First-principles data

Compound  Space group  lab value  Method  Volume [Å³ per atom]
ReBeB4  P-6m2, No. 187  -  DFT (r2SCAN)  8.0
CuCdGeSi2As5  P1, No. 1  -  hybrid DFT (HSE06)  22.4
In(TeO3)F  P2_1/c, No. 14  volume 14.35 Å³/atom (293 K, diffraction)  r²SCAN+rVV10  14.3
HfO2  Pnma  HfO2 (P21/c): volume 11.53 Å³/atom (diffraction)  DFT (r2SCAN)  14.1
Li2AuSn  F-43m, No. 216  volume 16.68 Å³/atom (diffraction)  DFT (r2SCAN)  17.0
LiCuAl5  P4/mmm, No. 123  -  DFT (r2SCAN)  15.9
MgCl2  Pnma, No. 62  MgCl2 (P-3m1): volume 22.68 Å³/atom (diffraction)  DFT (r2SCAN)  22.3
Li2Mg3Hg3  P6_3/mcm, No. 193  -  r²SCAN+rVV10  19.5
Cd6Ga7Nb3O24  R-3c, No. 167  -  DFT (r2SCAN)  12.1
RbIn2Ga2P2  Immm, No. 71  -  DFT (PBEsol)  27.0
PbI2  P2_1/m, No. 11  PbI2 (R-3m): volume 41.84 Å³/atom (diffraction)  r²SCAN+rVV10  40.5
WCrCo2B2  Pmn2_1, No. 31  -  DFT (PBEsol)  9.4